Computed values

Within PBE+D2, S_N in hexagonal Sc3NTe3 (space group No. 189) (1 in 4) (remark: doubtful: it includes the strain energy of another functional's geometry) is found to have a substitution energy of 0.54 eV.

Within r2SCAN+D3(BJ), a nanosheet of orthorhombic Sn3MgO4 (space group No. 25) (1 layer) is found to have a cleavage energy of 0.40 J/m².

Within GGA-PBEsol, a neutral Al-on-C antisite in TiNbAlC (space group P-6m2) (under +0.5% of biaxial strain in the (0001) plane, 32-atom cell) is found to have a mean outward shift of the defect site's first shell of neighbours of 0.203 Å and a largest shift of a host atom of 0.275 Å.

Within GGA-PBE, Ga_Pt in cubic Bi4Pt4GdLa3 (space group No. 215) (1 in 8) is found to have a lattice constant a of 6.970 Å, a mean distance from the doped site to its 8 nearest neighbours of 3.107 Å and a change in volume per atom of 1.799 %.

The (11-20) surface of Cd2SeTe (space group P3m1) (6.6 Å film) was studied in LDA, where its surface energy equals 0.35 J/m².

Within PBE0@PBE, monoclinic ordered Cd0.5Zn0.5ClBr (space group No. 8) is found to have a theoretical band gap of 5.06 eV.

Within MACE-MPA-0 (machine-learned potential), monoclinic ordered Cd0.5Zn0.5WO4 (space group No. 3) is found to have a bulk modulus of 117 GPa.

tetragonal ordered Sn0.5Ge0.5O2 (100) (space group No. 119) (7.8 Å film) was studied in HSE06@PBE, where its electron affinity equals 4.83 eV.

rhombohedral ordered K0.5Na0.5F (11-20) (space group No. 166) (3.5 Å film) was studied in HSE06@PBE, where its ionization potential equals 7.91 eV.

Within GGA-PBE, rhombohedral K2HCl (11-20) (space group No. 166) (4.3 Å film) is found to have a distance between the film's outermost nuclei of 2.492 Å and a shortest distance between two atoms of 2.554 Å.

The (100) facet of tetragonal gallium orthophosphate (GaPO4) (space group No. 82) (7.4 Å film) was studied in HSE06, where its theoretical band gap equals 5.02 eV. As measured, bulk GaPO4 (P3121) has a band gap of 7.1 eV.

Within PBE+D3(BJ), trigonal Ga3As2Sb (11-20) (space group No. 156) (4.1 Å film) (remark: doubtful: it includes the strain energy of another functional's geometry) is found to have a surface energy of 0.60 J/m².